DFT results

Crystal & Space group & System & Method & Remark & Calculated band gap [eV] & lab value \\
\hline
PbPt$_2$S$_3$Se$_3$ & Cm & - & DFT (LDA) & - & 0.00 & - \\
α-Zn$_2$V$_2$O$_7$ & - & 4.5 GPa & DFT-HSE06 & - & 3.40 & - \\
Pb3CdTe4 & R-3m & +2.4% biaxial strain in the (0001) plane, other dimensions held & HSE12+SOC & - & 0.64 & - \\
BaSrGa$_2$Cl$_{10}$ & Imm2 & - & DFT-PBEsol & - & 2.28 & - \\
TiIrCuAl5 & P3m1 & - & PBEsol+DMFT & - & 0.00 & - \\
BeCdZn2TeSe3 & Pm & - & DFT-r2SCAN & - & 0.89 & - \\
LaTaO4 & Pbca & - & DD-r2SCANH & - & 4.90 & - \\
Be$_2$SbN$_3$ & Cmc2$_1$ & - & GLLB-SC & - & 3.33 & - \\
ZrSiS$_4$ & I4$_1$/amd & 1 GPa & GW (G0W0 from PBE) & - & 2.61 & - \\
Sn$_4$SO$_7$ & R3 & fixed Pb$_4$SO$_7$ cell & BEEF-vdW & - & 0.00 & - \\
V$_2$WO$_8$ & Cmm2 & - & DFT-r2SCAN & doubtful: two programs disagree under PBEsol & 1.26 & - \\
Pb2MgZn3S6 & Pm & on the lattice of Cd2MgZn3S6 & PBE0-1/3 & - & 2.99 & - \\
Zn3N2 & R-3c & - & DFT-HSE06 & - & 0.98 & Zn3N2 (cubic anti-bixbyite, Ia-3): optical gap 1.32 eV (film, optical transmittance and reflectance) \\
TaTiCo2 & P4/mmm & -4.5% uniaxial strain along [001], other dimensions held & DFT-r2SCAN & - & 0.00 & - \\
PbSe$_2$ & Pbcn & - & evGW0@r2SCAN & - & 0.47 & - \\
Ag$_3$NbS$_3$Se & R3m & - & DFT (LDA) & - & 1.51 & - \\
Sr$_2$IrRhZn$_4$ & Amm2 & [001]–[100] shear strain: +1.12% & r2SCAN+SOC & - & 0.00 & - \\
PbSn$_2$Mg$_2$Te$_5$ & I4mm & - & GW (G0W0 from HSE06) & - & 0.80 & - \\
HfCl$_4$ & P2/c & under biaxial strain of -2% in the (001) plane & DFT (LDA) & - & 3.62 & - \\
Sr$_2$LuSbO$_6$ & C2/m & - & AM05 & - & 3.50 & - \\
Mg2CuGaSe4 & Fmm2 & - & DFT-HSE06 & - & 2.26 & - \\
Sr2FeWO6 & Fm-3m & spins alternating (111) planes & HSE12s & doubtful: the run may have ended in a false, metastable or unconverged electronic or spin state & 2.89 & - \\
Ga$_2$Si$_2$Se$_7$ & C2/m & - & DFT-HSE06 & - & 0.61 & - \\
Ru$_2$P$_2$SeS & P$\bar{1}$ & P$\bar{1}$ configuration, 57% heteroatomic pairs & DFT (LDA) & - & 0.46 & - \\